When BaRh2In3 (Cmcm) is calculated with r²SCAN, the volume per atom is 24 Å³/atom.
We ran r²SCAN on HfZrAu<sub>2</sub>Ga<sub>2</sub> (P-6m2) and found that its volume per atom is 18 Å³/atom.
We ran r2SCAN+rVV10 on C<sub>18</sub>H<sub>13</sub>N<sub>3</sub>O<sub>3</sub> (P-1) and found that its volume per atom is 9 Å³/atom.
We ran r²SCAN on AgAu<sub>5</sub>Al (P4/mmm) and found that its volume per atom is 18 Å³/atom.
We ran r²SCAN on CoIrTe6 (No. 148) and found that its volume per atom is 24 Å³/atom.
We ran r²SCAN on Hf<sub>3</sub>Zr<sub>2</sub>In<sub>2</sub> (C2/m) and found that its volume per atom is 22 Å³/atom.
We ran r2SCAN+rVV10 on Tl3Er3US8 (R-3m) and found that its volume per atom is 27 Å³/atom.
When Cs<sub>3</sub>MnO<sub>4</sub> (Imm2) is calculated with r2SCAN+U, the volume per atom is 23 Å³/atom.
When NbSn<sub>2</sub> (P6<sub>2</sub>22) is calculated with r²SCAN, the volume per atom is 21 Å³/atom. Measurements on NbSn2 (Fddd) find a volume of 22.12 Å³/atom (diffraction).
When CeLa2Se6Tl3 (No. 12) is calculated with r2SCAN+rVV10, the volume per atom is 31 Å³/atom.
When Ti<sub>4</sub>Ru<sub>3</sub>Zn (Pmmm) is calculated with r²SCAN, the volume per atom is 15 Å³/atom.
When Ta2BC (Cmcm) is calculated with r²SCAN, the volume per atom is 11 Å³/atom.
We ran r²SCAN on Y<sub>8</sub>Ge<sub>3</sub>SeS<sub>4</sub> (R-3m) and found that its volume per atom is 23 Å³/atom.
We ran r²SCAN on Sr<sub>2</sub>YBiO<sub>6</sub> (R-3) and found that its volume per atom is 15 Å³/atom.
We ran r²SCAN on AgGa2Sn2 (P4/mbm) and found that its volume per atom is 22 Å³/atom.
We ran r2SCAN+U on K<sub>2</sub>NiCl<sub>3</sub>F (Immm) and found that its volume per atom is 22 Å³/atom.
When Cd<sub>2</sub>Si(P<sub>2</sub>O<sub>7</sub>)<sub>2</sub> (C2/c) is calculated with r²SCAN, the volume per atom is 13 Å³/atom.
When Y<sub>2</sub>Ni<sub>3</sub> (Fdd2) is calculated with r²SCAN, the volume per atom is 17 Å³/atom.
We ran r2SCAN+U on BaLuCo4O7 (Cc) and found that its volume per atom is 13 Å³/atom.
When La<sub>2</sub>Cu<sub>6</sub>Si<sub>3</sub> (P-62m) is calculated with r²SCAN, the volume per atom is 17 Å³/atom.
When Fe<sub>2</sub>Pt<sub>8</sub>Al (C2/m) is calculated with r²SCAN, the volume per atom is 15 Å³/atom.
When CsFe<sub>2</sub>GeI<sub>8</sub> (P1) is calculated with r2SCAN+U+rVV10, the volume per atom is 42 Å³/atom.
When Na2CaHfH8 (I-4) is calculated with r²SCAN, the volume per atom is 12 Å³/atom.
When Y<sub>4</sub>ScPd<sub>5</sub> (P4/mmm) is calculated with r²SCAN, the volume per atom is 21 Å³/atom.